First-principles data

MgNiCoO4 [Imma] was studied in r²SCAN+U, where its volume equals 10 Å³ per atom.

PbTa4O11 [P2/c] was studied in r²SCANh, where its volume equals 13 Å³ per atom. Measurements on PbTa4O11 (R3) find a volume of 12.94 Å³/atom (diffraction).

CuFe5O8 [F-43m] was studied in r²SCAN+U+rVV10, where its volume equals 11 Å³ per atom.

Within r2SCAN, NbMoSn2 [P-3m1] is found to have a volume of 26 Å³ per atom.

Within r²SCAN+rVV10, Ti5As2 [Pnma] is found to have a volume of 16 Å³ per atom.

Within r2SCAN, TbRuO4 [P21/c] is found to have a volume of 12 Å³ per atom.

Within r²SCAN+rVV10, La2Zn3P4 [Pmn21] is found to have a volume of 20 Å³ per atom.

CrRu4 [R-3m] was studied in r2SCAN, where its volume equals 13 Å³ per atom.

Within r2SCAN, Cu5GaO4 [P4/mmm] is found to have a volume of 11 Å³ per atom.

Within r²SCAN+rVV10, Si2S5 [Cmcm] is found to have a volume of 26 Å³ per atom.

Within r2SCAN, CaMg15Si8 [R3m] is found to have a volume of 22 Å³ per atom.

Within r²SCAN+U, Ni3NbO6 [P21/c] is found to have a volume of 10 Å³ per atom.

Within r2SCAN, Ti2WCo9 [P-3m1] is found to have a volume of 11 Å³ per atom.

Within r2SCAN, Cu3Sn2 [P-6m2] is found to have a volume of 17 Å³ per atom.

Bi2PtO6 [Pna21] was studied in r²SCAN+rVV10, where its volume equals 13 Å³ per atom.

Within r2SCAN, NbO2F [R3] is found to have a volume of 18 Å³ per atom.

Within r²SCAN+rVV10, Rb2CuPd2S4 [Pm] is found to have a volume of 24 Å³ per atom.

Within r2SCAN, Nb2W3Mo4 [P-3m1] is found to have a volume of 16 Å³ per atom.

ordered MgSe0.6S0.4 [P-1] was studied in r²SCAN+rVV10, where its volume equals 19 Å³ per atom.

Within HSE06, BiHfTaO6 [Pna21] is found to have a volume of 13 Å³ per atom.

Zn2GeN2 [P1] was studied in r2SCAN, where its volume equals 12 Å³ per atom.

La2SbO5 [Pnma] was studied in r²SCAN+rVV10, where its volume equals 15 Å³ per atom.

GaNbO3 [P21/c] was studied in r2SCAN, where its volume equals 13 Å³ per atom.

Within r2SCAN, SrHfPtAu2 [Cmcm] is found to have a volume of 22 Å³ per atom.